Calculated properties

Crystal, Symmetry, Theory, Remark, Result, lab value
CdZn3SeTe3, P3m1, Stillinger-Weber (force field), -, bulk modulus B 53 GPa, -
Ag2 Nb1 O6 Ta1, #146, HSE, -, calculated energy band gap 3.41 eV, -
elpasolite Cs2LiYCl6, Fm-3m, GGA-PBE, -, volume per atom 29.9 Å^3/atom, volume = 28.82 Å³/atom (diffraction)
cubic ZrC, -, GGA-PBE, -, formation energy -0.93 eV per atom, formation enthalpy = -47.7 kcal/mol (298 K)
tetrataenite (NiFe), -, DFT-LDA, doubtful: it includes the strain energy of another functional's geometry, relative energy vs. the P4/nmm polymorph -40.24 meV atom⁻¹, -
C4 Ta1 V3, #187, DFT-LDA, -, volume per atom 10.9 Å^3/atom, -
Pt1 Si1, #198, r²SCAN, -, density of states within about 0.2 eV of the Fermi energy 0.176 states/eV per atom, -
Al3P2As, I-4m2, vdW-DF2, -, transverse wave speed cT in a polycrystalline solid 4.133 km s⁻¹; Debye temperature ΘD from the average sound velocity 478.4 K, -